Calculated properties

Ti (space group Fm-3m)
functional: GFN1-xTB (tight binding)
longitudinal speed of sound in a polycrystal: 7.333 km/s
transverse speed of sound in a polycrystal: 3.745 km/s
elastic Debye temperature: 473.5 K
experimental value: Ti (P63/mmc): transverse speed of sound 3.19 km/s (polycrystal); Ti (hcp, P63/mmc): Debye temperature 420 K (determined near 4 K); Ti (phase not stated): longitudinal speed of sound 6070 m/s (polycrystal, 293 K, isotropic, unbounded solid)

ordered Si0.5Ge0.5 (space group R-3m)
functional: GFN1-xTB (tight binding)
volume: 23.0 Å³/atom

TiZrMn2O6 (space group R3)
functional: SevenNet-0 (machine-learned potential)
elastic constant C44: 38.64 GPa
Poisson's ratio (Hill average): 0.350
longitudinal speed of sound in a polycrystal: 6.502 km/s
transverse speed of sound in a polycrystal: 3.125 km/s
elastic Debye temperature: 456.8 K

GaB5N6 (space group P-62m)
functional: rev-vdW-DF2
volume: 9.6 Å³/atom

Na2FeO4 (space group Cmcm), spins alternating (001) planes
functional: r2SCAN
volume: 13.4 Å³/atom

SnGeBi4Se8, freestanding sheet, +1.2% in-plane biaxial strain
functional: PET-OMAD-S (machine-learned potential)
energy relative to the unstrained cell: 1.414 meV/atom
mean in-plane stress, positive in tension: 0.907 N/m

ordered NiSi0.25Ge0.75 (space group Pm), +3% biaxial strain parallel to (001), zero out-of-plane strain
functional: PBE
density of states within about 0.2 eV of the Fermi level: 0.328 states/eV per atom
energy relative to the unstrained cell: 23.25 meV/atom
mean in-plane stress, positive in tension: 8.568 GPa

Sn (space group Imma)
functional: LAK
calculated band gap: 0.00 eV
experimental value: Sn (Fd-3m): band gap 0 eV (at an unstated temperature)

Ga2BaSi2O8 (space group P-3)
functional: HSE06@PBE
calculated smallest direct gap: 6.191 eV

ordered CdSe0.5Te0.5 (space group R3m), +2% biaxial strain parallel to (0001), zero out-of-plane strain
functional: PBE
lowest optical phonon at the zone centre (negative if imaginary): 33.28 cm⁻¹

InNiLi2 (space group F-43m), -2.4% isotropic strain within the (111) plane
functional: r2SCAN
density of states within about 0.2 eV of the Fermi level: 0.426 states/eV per atom
mean Fermi velocity: 7.316 10⁵ m/s

ordered Sn0.1Ge0.1Si0.8 (space group R3m)
functional: LDA
remark: doubtful: it includes the strain energy of another functional's geometry
formation energy: 0.07 eV/atom

ordered Mg0.5Zn0.5O (space group R3m)
functional: HSEsol
calculated band gap: 3.28 eV
experimental value: Mg0.5Zn0.5O (alloy, P63mc): band gap 4.5 eV (film)

ordered Ge0.5Si0.5O2 (space group Cmmm), +1% isotropic strain within the (001) plane
functional: PET-OMat-S+D3(BJ) (machine-learned potential)
energy relative to the unstrained cell: 2.199 meV/atom
mean in-plane stress, positive in tension: 3.924 GPa

Al2InSc3N6 (space group C2), uniaxial strain ε = -3% along [001]
functional: r2SCAN+rVV10
hole mass (harmonic mean over directions): 0.529 m_e
energy relative to the unstrained cell: 12.79 meV/atom
uniaxial stress, positive in tension: -12.97 GPa

ordered Ti0.5Zr0.5O2 (space group Pmmn), keeping the HfZrO4 lattice
functional: GW (G0W0@PBEsol)
calculated band gap: 3.41 eV
experimental value: unstrained Ti0.5Zr0.5O2 (alloy, Pbcn): band gap 3.65 eV (diffuse reflectance at room temperature)